Calculated properties

Task: estimate the G0W0 with the Bethe-Salpeter equation (from r2SCAN) result for BiSiAsO5 in P-1.
Answer: calculated E_g^opt (G0W0+BSE) 5.03 eV, energy of the lowest-lying direct excitonic state at the G₀W₀+BSE level 5.06 eV and calculated excitonic binding energy entering the optical bandgap 1.07 eV

Q: What does G0W0 with the Bethe-Salpeter equation (from r2SCAN) give for monoclinic Hf3 O16 Sn5 in C2, No. 5?
A: The calculated E_g^opt (G0W0+BSE) is 4.83 eV, the energy of the lowest-lying direct excitonic state at the G₀W₀+BSE level is 4.90 eV and the calculated excitonic binding energy entering the optical bandgap is 0.28 eV.

Task: estimate the G0W0 with the Bethe-Salpeter equation (from r2SCAN) result for AlF4 in I41/amd.
Answer: calculated E_g^opt (G0W0+BSE) 3.64 eV, energy of the lowest-lying direct excitonic state at the G₀W₀+BSE level 3.66 eV and calculated excitonic binding energy entering the optical bandgap 7.63 eV

Q: What does G0W0 with the Wannier-Mott model (from r2SCAN) give for orthorhombic Ba1 Se4 Tm2 in Pnma, No. 62 (remark: with the binding by the Wannier-Mott model; 4f levels left out)?
A: The calculated E_g^opt (G0W0+BSE) is 2.67 eV.

Q: What does G0W0 with the Bethe-Salpeter equation (from r2SCAN) give for kyawthuite (bismuth antimonate) in C2/c, No. 15?
A: The calculated E_g^opt (G0W0+BSE) is 4.22 eV, the energy of the lowest-lying direct excitonic state at the G₀W₀+BSE level is 4.28 eV and the calculated excitonic binding energy entering the optical bandgap is 0.42 eV.

Q: What does G0W0 with the Wannier-Mott model (from r2SCAN) give for tetragonal O6 Pb1 Sn2 in P4_2/mnm, No. 136 (remark: with the binding by the Wannier-Mott model)?
A: The calculated E_g^opt (G0W0+BSE) is 1.74 eV and the energy of the lowest-lying direct excitonic state at the G₀W₀+BSE level is 1.74 eV.

Q: What does G0W0 with the Bethe-Salpeter equation (from r2SCAN) give for orthorhombic Cd1 Hf1 O8 Rb4 Y2 in Cmce, No. 64?
A: The calculated E_g^opt (G0W0+BSE) is 4.44 eV and the calculated excitonic binding energy entering the optical bandgap is 0.55 eV.

Task: estimate the G0W0 with the Wannier-Mott model (from r2SCAN) result for InSb3S6 in Cmc21 (remark: with the binding by the Wannier-Mott model).
Answer: calculated E_g^opt (G0W0+BSE) 2.10 eV and energy of the lowest-lying direct excitonic state at the G₀W₀+BSE level 2.10 eV

Q: What does G0W0 with the Bethe-Salpeter equation (from r2SCAN) give for Hg3CdSn4(BO3)8 in R-3?
A: The calculated E_g^opt (G0W0+BSE) is 4.07 eV and the calculated excitonic binding energy entering the optical bandgap is 0.40 eV.

Q: What does G0W0 with the Bethe-Salpeter equation (from r2SCAN) give for orthorhombic Cl3 Dy2 N1 in Pbcn, No. 60 (remark: 4f levels left out)?
A: The calculated E_g^opt (G0W0+BSE) is 4.80 eV, the energy of the lowest-lying direct excitonic state at the G₀W₀+BSE level is 4.86 eV and the calculated excitonic binding energy entering the optical bandgap is 0.80 eV.

Q: What does G0W0 with the Bethe-Salpeter equation (from r2SCAN) give for TiSn7O16 in C2?
A: The calculated E_g^opt (G0W0+BSE) is 3.75 eV and the calculated excitonic binding energy entering the optical bandgap is 0.31 eV.

Q: What does G0W0 with the Bethe-Salpeter equation (from r2SCAN) give for orthorhombic perovskite strontium hafnate in Pnma, No. 62?
A: The calculated E_g^opt (G0W0+BSE) is 6.01 eV, the energy of the lowest-lying direct excitonic state at the G₀W₀+BSE level is 6.04 eV and the calculated excitonic binding energy entering the optical bandgap is 0.54 eV.
Experimentally, SrHfO3 (Pnma) has a band gap of 6.1 eV (film, spectroscopic ellipsometry).

Task: estimate the G0W0 with the Wannier-Mott model (from r2SCAN) result for monoclinic Au3 Mg2 O6 Sb1 in C2/m, No. 12 (remark: estimated for the indirect exciton, with the direct one at 1.80 eV, and with the binding by the Wannier-Mott model).
Answer: calculated E_g^opt (G0W0+BSE) 1.59 eV

Task: estimate the G0W0 with the Bethe-Salpeter equation (from r2SCAN) result for Ca9CdO10 in C2/m.
Answer: calculated E_g^opt (G0W0+BSE) 5.28 eV and calculated excitonic binding energy entering the optical bandgap 0.43 eV

Task: estimate the G0W0 with the Bethe-Salpeter equation (from r2SCAN) result for trigonal La1 O6 Ta1 Ti1 in P-31m, No. 162.
Answer: calculated E_g^opt (G0W0+BSE) 4.56 eV, energy of the lowest-lying direct excitonic state at the G₀W₀+BSE level 4.61 eV and calculated excitonic binding energy entering the optical bandgap 0.60 eV

Q: What does G0W0 with the Bethe-Salpeter equation (from r2SCAN) give for triclinic Al1 B4 H1 N4 O6 Si2 in P-1, No. 2 (remark: estimated for the indirect exciton, with the direct one at 5.70 eV)?
A: The calculated E_g^opt (G0W0+BSE) is 5.00 eV.

Q: What does G0W0 with the Bethe-Salpeter equation (from r2SCAN) give for rock-salt CaS in Fm-3m (remark: estimated for the indirect exciton, with the direct one at 5.03 eV)?
A: The calculated E_g^opt (G0W0+BSE) is 4.13 eV.
In the lab, it shows a band gap of 4.4 eV.

Q: What does G0W0 with the Bethe-Salpeter equation (from r2SCAN) give for orthorhombic Al2 Ca1 O6 Th1 in Pmma, No. 51?
A: The calculated E_g^opt (G0W0+BSE) is 6.56 eV, the energy of the lowest-lying direct excitonic state at the G₀W₀+BSE level is 6.57 eV and the calculated excitonic binding energy entering the optical bandgap is 0.42 eV.

Q: What does G0W0 with the Bethe-Salpeter equation (from r2SCAN) give for TlBa2LaHf4O12 in Pm (remark: estimated for the indirect exciton, with the direct one at 4.86 eV)?
A: The calculated E_g^opt (G0W0+BSE) is 4.68 eV.

Q: What does G0W0 with the Wannier-Mott model (from r2SCAN) give for orthorhombic Ag1 Ga1 Mg2 Se4 in Pmn2_1, No. 31 (remark: with the binding by the Wannier-Mott model)?
A: The calculated E_g^opt (G0W0+BSE) is 2.97 eV and the energy of the lowest-lying direct excitonic state at the G₀W₀+BSE level is 2.97 eV.

Q: What does G0W0 with the Wannier-Mott model (from r2SCAN) give for LiTmHfSe4 in P4122 (remark: with the binding by the Wannier-Mott model; 4f levels left out)?
A: The calculated E_g^opt (G0W0+BSE) is 2.49 eV and the energy of the lowest-lying direct excitonic state at the G₀W₀+BSE level is 2.49 eV.

Q: What does G0W0 with the Bethe-Salpeter equation (from r2SCAN) give for monoclinic Cl2 Dy1 I1 in C2/m, No. 12 (remark: estimated for the indirect exciton, with the direct one at 4.85 eV; 4f levels left out)?
A: The calculated E_g^opt (G0W0+BSE) is 4.66 eV.

Q: What does G0W0 with the Bethe-Salpeter equation (from r2SCAN) give for cubic Ba1 Hf1 O6 Ta1 Tl1 in F-43m, No. 216 (remark: estimated for the indirect exciton, with the direct one at 3.60 eV)?
A: The calculated E_g^opt (G0W0+BSE) is 3.34 eV.

Q: What does G0W0 with the Bethe-Salpeter equation (from r2SCAN) give for trigonal cadmium metaarsenate in P-31m, No. 162 (remark: estimated for the indirect exciton, with the direct one at 5.10 eV)?
A: The calculated E_g^opt (G0W0+BSE) is 4.63 eV.

Task: estimate the G0W0 with the Bethe-Salpeter equation (from r2SCAN) result for monoclinic O7 Se4 in P2_1, No. 4 (remark: estimated for the indirect exciton, with the direct one at 3.01 eV).
Answer: calculated E_g^opt (G0W0+BSE) 2.91 eV

Task: estimate the G0W0 with the Bethe-Salpeter equation (from r2SCAN) result for CsNaSbClF6 in Cmc21.
Answer: calculated E_g^opt (G0W0+BSE) 5.38 eV, energy of the lowest-lying direct excitonic state at the G₀W₀+BSE level 5.38 eV and calculated excitonic binding energy entering the optical bandgap 2.55 eV

Task: estimate the G0W0 with the Bethe-Salpeter equation (from r2SCAN) result for hexagonal H2SiCO in P-62m, No. 189.
Answer: calculated E_g^opt (G0W0+BSE) 6.51 eV, energy of the lowest-lying direct excitonic state at the G₀W₀+BSE level 6.52 eV and calculated excitonic binding energy entering the optical bandgap 0.64 eV

Task: estimate the G0W0 with the Bethe-Salpeter equation (from r2SCAN) result for cubic barium aluminum tantalate in Fm-3m, No. 225.
Answer: calculated E_g^opt (G0W0+BSE) 4.94 eV, energy of the lowest-lying direct excitonic state at the G₀W₀+BSE level 4.94 eV and calculated excitonic binding energy entering the optical bandgap 0.85 eV

Q: What does G0W0 with the Bethe-Salpeter equation (from r2SCAN) give for ZnBe8(SeO5)(SeO4)8 in P1?
A: The calculated E_g^opt (G0W0+BSE) is 4.08 eV and the calculated excitonic binding energy entering the optical bandgap is 2.41 eV.

Task: estimate the G0W0 with the Bethe-Salpeter equation (from r2SCAN) result for hexagonal K1 Nb1 O2 in P-6m2, No. 187 (remark: estimated for the indirect exciton, with the direct one at 2.08 eV).
Answer: calculated E_g^opt (G0W0+BSE) 1.68 eV

Q: What does G0W0 with the Bethe-Salpeter equation (from r2SCAN) give for TiSn3O8 in P2?
A: The calculated E_g^opt (G0W0+BSE) is 4.15 eV, the energy of the lowest-lying direct excitonic state at the G₀W₀+BSE level is 4.21 eV and the calculated excitonic binding energy entering the optical bandgap is 0.46 eV.

Task: estimate the G0W0 with the Bethe-Salpeter equation (from r2SCAN) result for orthorhombic Ba1 I3 In1 in Pnma, No. 62.
Answer: calculated E_g^opt (G0W0+BSE) 4.21 eV, energy of the lowest-lying direct excitonic state at the G₀W₀+BSE level 4.21 eV and calculated excitonic binding energy entering the optical bandgap 0.46 eV